Stillinger-Weber (force field) predicts that Hg4CdSe4Te in Imm2, orthorhombic has a volume of 29 Å³ per atom.
PBEsol predicts that Rb2SnH5F in I4mm has a volume of 17 Å³ per atom.
rev-vdW-DF2 predicts that Ti2Pt3S4Se6 in P3m1, trigonal has a volume of 21 Å³ per atom.
PET-OMat-S (machine-learned potential) gives open-framework Si (Si24) a volume of 22 Å³ per atom. Experimentally, Si (Fd-3m) has a volume of 20.02 Å³/atom (298 K, diffraction).
PBEsol predicts that Cd4SSe3 in C2/m has a volume of 22 Å³ per atom.
LDA gives B1 BeO a volume of 6 Å³ per atom. In the lab, BeO (P63mc) shows a volume of 6.90 Å³/atom (diffraction).
WC gives ScPt2Cu in P4/mmm, tetragonal a volume of 15 Å³ per atom.
CHGNet 0.3.0 (machine-learned potential) gives LiSmPd2P2 in P-3m1, trigonal (uniaxial [1-100] strain of -2.4%) a volume of 17 Å³ per atom.
PBEsol predicts that FeVAs2O8F2 in P-1, triclinic has a volume of 13 Å³ per atom.
SevenNet-0 (machine-learned potential) gives ThNF in R-3m, rhombohedral a volume of 16 Å³ per atom.
PBEsol+U predicts that Li2MnCl4 in I-4, tetragonal (parallel (FM) spin order) has a volume of 24 Å³ per atom.
r2SCAN predicts that Y4IrO3 in Cmmm, orthorhombic has a volume of 17 Å³ per atom.
r2SCAN predicts that In5GaP3Sb3 in P3m1 has a volume of 29 Å³ per atom.
PET-MAD-S 1.6 (machine-learned potential) gives TiRuSi in P-62m, hexagonal a volume of 14 Å³ per atom. As measured, TiRuSi (Ima2) has a volume of 14.16 Å³/atom (diffraction).
HSE06 predicts that In4AlN3As2 in Cm, monoclinic (uniaxial [010] strain of -2%) has a volume of 18 Å³ per atom.
HSE06+D3 gives C6H4F4Br2N2 in P-1, triclinic a volume of 14 Å³ per atom.
EAM (force field) gives Pt2Ag5Au5 in Pmmm, orthorhombic (uniaxial [010] strain of -1%) a volume of 16 Å³ per atom.
r²SCAN+D3(BJ) predicts that HfSn2Se3S3 in R3 has a volume of 25 Å³ per atom.
r2SCAN predicts that Bi2Si2O7 in Fd-3m, cubic has a volume of 11 Å³ per atom.
r²SCAN+D3(BJ) predicts that P8TeSe11 in P1, triclinic has a volume of 26 Å³ per atom.
HSE06 predicts that Y2SnC in P63/mmc, hexagonal (uniaxial [11-20] strain of -2.4%) has a volume of 22 Å³ per atom.
r2SCAN gives Ti2Ta2AgCu5 in P4mm a volume of 15 Å³ per atom.
PBEsol gives FeTi2Ga2 in P4/mbm, tetragonal (-1.5% equibiaxial strain in (001)) a volume of 14 Å³ per atom.
HISS predicts that Ca2Ni4AgBi3 in P-4m2, tetragonal has a volume of 20 Å³ per atom.